Crystal & Symmetry & System & Method & Shear modulus [GPa] & Young's modulus [GPa] & measured \\
\hline
LiAgIn2Po4 & Pc & - & r2SCAN+rVV10 & 9 & 24 & - \\
Bi2HgTe3 & P-3m1 & - & r2SCAN+rVV10 & 18 & 45 & - \\
perovskite AlTi3C & - & - & DFT-r2SCAN & 109 & 267 & shear modulus 83.4 GPa (powder), Young's modulus 208.9 GPa (powder) \\
tetragonal PdErB4 & I4/mmm & - & DFT-r2SCAN & 113 & 284 & - \\
orthorhombic ScB2C2 & Pbam & - & DFT-r2SCAN & 160 & 379 & - \\
tetragonal AlVTi4Te2 & I4/mcm & - & DFT-r2SCAN & 61 & 155 & - \\
tetragonal Al2OsLi3 & P4/nmm & - & DFT-r2SCAN & 32 & 77 & - \\
orthorhombic MgSiN2 & Pna21 & - & DFT-PBE & 105 & 261 & shear modulus 113 GPa (powder), Young's modulus 281 GPa (ceramic) \\
cubic AlInSc2 & Fm-3m & - & DFT-r2SCAN & 33 & 86 & - \\
tetragonal Ni4LaP3 & P4/mmm & - & DFT-r2SCAN & 36 & 99.1 & - \\
cubic rhodium ditelluride (RhTe2) & Pa-3 & - & DFT-PBE & 49.4 & 127 & - \\
orthorhombic potassium tin iodide (KSnI3) & Pnma & - & DFT-r2SCAN & 7 & 18 & - \\
PrNbO4 & C2/c & - & DFT-r2SCAN & 40 & 108 & - \\
monoclinic Cu2PaGe2 & C2/m & - & DFT-r2SCAN & 57.9 & 150 & - \\
cubic PbLa3 & Pm-3m & - & DFT-r2SCAN & 23.2 & 59 & - \\
orthorhombic Be2PN3 & Imm2 & - & DFT-PBE & 182 & 428 & - \\
UO3 & P2/m & - & DFT-r2SCAN & 30 & 74 & - \\
orthorhombic rubidium peroxide (Rb2O2) & Immm & - & r2SCAN+rVV10 & 11 & 29 & - \\
trigonal Ce2N2Se & P-3m1 & - & DFT-r2SCAN & 58.5 & 150 & - \\
rhombohedral BeTh2SiC & R3m & no spin & DFT-r2SCAN & 86 & 210 & - \\
monoclinic Mo3Li4O11 & C2 & - & DFT-r2SCAN & 12.5 & 33 & - \\
tetragonal GaZnTa & P4122 & - & DFT-r2SCAN & 115 & 282 & - \\
TmAu2 & I4/mmm & - & DFT-PBE & 41.9 & 111 & - \\
BaZnSn & P63/mmc & - & DFT-r2SCAN & 29 & 70 & - \\